DFT results

| compound | space group | case | functional | remark | result | measured |
|---|---|---|---|---|---|---|
| GeS | No. 63 | - | rVV10 | - | D(E) averaged from about 0.4 eV below to about 0.4 eV above E_F 0.115 states/eV per atom | - |
| Ni3CuAl4 | No. 47 | - | HSE06 | - | D(E) averaged from about 0.4 eV below to about 0.4 eV above E_F 0.247 states/eV per atom | - |
| MgY2Pd3Al4 | P-4m2 | - | HSE06 | - | D(E) averaged from about 0.4 eV below to about 0.4 eV above E_F 0.490 states/eV per atom | - |
| Ti2Ta5Nb | I4/mmm | neutral Ta-on-Ti antisite, 32-atom cell | PBEsol | - | D(E) averaged from about 0.4 eV below to about 0.4 eV above E_F 1.453 states/eV per atom | - |
| CuCo2Sn2 | No. 51 | Al_Sn defect (6-fold site), Al doping level: 12.5% | LDA | - | D(E) averaged from about 0.4 eV below to about 0.4 eV above E_F 0.751 states/eV per atom; spin polarization near the Fermi level -6.65 %; total spin magnetic moment of the cell 1.47 μ_B; largest local spin magnetic moment μ_spin 0.238 μ_B | - |
| SrAg3Ga2 | No. 191 | V_Sr⁰ defect, cell size N_atoms = 36 | WC | - | D(E) averaged from about 0.4 eV below to about 0.4 eV above E_F 0.420 states/eV per atom | - |
| Mn3Sn | P63/mmc | - | HSEsol | - | D(E) averaged from about 0.4 eV below to about 0.4 eV above E_F 0.490 states/eV per atom; spin polarization near the Fermi level -57.46 %; largest local spin magnetic moment μ_spin 4.210 μ_B | ordered moment 3 μB (for Mn, by neutron diffraction) |
| A15 Mo3Ge | Pm-3n | Nb substituting for Mo, 1 in 24 | HSE06 | - | D(E) averaged from about 0.4 eV below to about 0.4 eV above E_F 0.397 states/eV per atom | - |
| phi-AgIn2 | I4/mcm | Mo substituting for In, 1 in 16 | r2SCAN | doubtful | D(E) averaged from about 0.4 eV below to about 0.4 eV above E_F 0.403 states/eV per atom; total spin magnetic moment of the cell 2.621 μ_B; largest local spin magnetic moment μ_spin 2.537 μ_B | - |
| Pt2Al3 | No. 164 | Na_Pt defect, 1 out of 18 | PBEsol | - | D(E) averaged from about 0.4 eV below to about 0.4 eV above E_F 0.203 states/eV per atom | - |
| ZrS | No. 129 | - | HISS | - | D(E) averaged from about 0.4 eV below to about 0.4 eV above E_F 0.471 states/eV per atom | - |
| Sc6CrTe2 | No. 189 | I_Te defect, 1 out of 6 | r2SCAN | - | D(E) averaged from about 0.4 eV below to about 0.4 eV above E_F 0.741 states/eV per atom | - |
| V2Fe3S4 | No. 8 | - | MS1 | doubtful | D(E) averaged from about 0.4 eV below to about 0.4 eV above E_F 0.446 states/eV per atom; spin polarization near the Fermi level -17.04 %; largest local spin magnetic moment μ_spin 2.291 μ_B | - |
| Zr2MoGe2 | No. 127 | - | PBEsol | - | D(E) averaged from about 0.4 eV below to about 0.4 eV above E_F 0.386 states/eV per atom; Voigt–Reuss–Hill shear modulus 96.19 GPa; VRH-averaged elastic modulus E 241.9 GPa; elastic modulus C13 103.1 GPa; elastic modulus C33 250.8 GPa; elastic modulus C44 125.6 GPa | - |
| TaNb2WS8 | No. 44 | - | MS-B86bl | - | D(E) averaged from about 0.4 eV below to about 0.4 eV above E_F 0.537 states/eV per atom | - |
| ZrNi2Sb | No. 194 | Al_Ni defect, 1 out of 16 | SOGGA | - | D(E) averaged from about 0.4 eV below to about 0.4 eV above E_F 0.508 states/eV per atom | - |
| Zr2TiMoSe8 | C2/m | - | rVV10 | - | D(E) averaged from about 0.4 eV below to about 0.4 eV above E_F 0.550 states/eV per atom; Voigt–Reuss–Hill shear modulus 23.97 GPa; VRH-averaged elastic modulus E 59.66 GPa; Poisson's ratio (Hill) 0.244 | - |
| Nb2MoS5Se | No. 8 | - | r2SCAN+D3(BJ)-ATM | - | D(E) averaged from about 0.4 eV below to about 0.4 eV above E_F 0.607 states/eV per atom | - |
| AuCuIn | No. 107 | - | rMS-RPBEl | - | D(E) averaged from about 0.4 eV below to about 0.4 eV above E_F 0.310 states/eV per atom | - |
| Ti3Pd5 | No. 123 | Hf_Ti defect (next to 9 Pd and 5 Ti), 1 out of 12 | r2SCAN+SOC | - | D(E) averaged from about 0.4 eV below to about 0.4 eV above E_F 0.670 states/eV per atom | - |
| Ag7AuCuSn2 | No. 8 | - | r2SCAN+SOC | - | D(E) averaged from about 0.4 eV below to about 0.4 eV above E_F 0.278 states/eV per atom | - |
| Ba9SrCa2 | No. 123 | V_Ba⁰ defect (next to 4 Ba and 4 Ca), cell size N_atoms = 24 | PBEsol | - | D(E) averaged from about 0.4 eV below to about 0.4 eV above E_F 1.500 states/eV per atom | - |
| Tl2VF6 | Fm-3m | - | PBEsol | - | D(E) averaged from about 0.4 eV below to about 0.4 eV above E_F 0.461 states/eV per atom; spin polarization near the Fermi level 99.78 %; largest local spin magnetic moment μ_spin 0.958 μ_B | - |
| Pd4Sn | No. 43 | Pd_Sn⁰ defect, cell size N_atoms = 30 | SG4 | - | D(E) averaged from about 0.4 eV below to about 0.4 eV above E_F 0.864 states/eV per atom | - |